## high-temperature hexagonal CsCuCl3 [P63/mmc]
r²SCAN results
volume: 26.7 Å³ per atom
measured: CsCuCl3 (P6122): volume 26.94 Å³/atom (diffraction)

## cesium hexafluorobromate [R-3, no. 148]
r²SCAN results
volume: 17.9 Å³ per atom
measured: volume 17.48 Å³/atom (diffraction)

## MnNbCl6 [R3], double counting: following, kelvin: 600
PBEsol+DMFT at 600 K, paramagnetic results
paramagnet's largest lasting local moment along one axis by DMFT: 4.9 μB
largest instantaneous local moment along one axis by DMFT: 4.87 μB

## SrZrO3 [P4/mbm]
G0W0@r²SCAN results
least direct gap by G0W0 from r2SCAN: 5.65 eV
excess of the least direct gap over the band gap by G0W0 from r2SCAN: 0.21 eV

## Li5Sn [P6/mmm, no. 191]
r²SCAN results
density: 2.33 g/cm³
energy above competing phases: 29 meV/atom
cohesive energy: 2.17 eV/atom
states at Fermi level: 0.42 per eV per atom

## ClO2F3 [Pnma, no. 62]
r²SCAN results
formation energy: -0.24 eV per atom

## LaRuB [P4/nmm]
PBE results
volume: 20.9 Å³ per atom

## KEu2BiO [P4/mmm, no. 123]
r²SCAN results
largest atomic moment: 6.73 μB
magnetisation: 1.23 T
size of the spin polarisation at Fermi level: 98 %
lead of parallel spins over the best other order: 4 meV per magnetic atom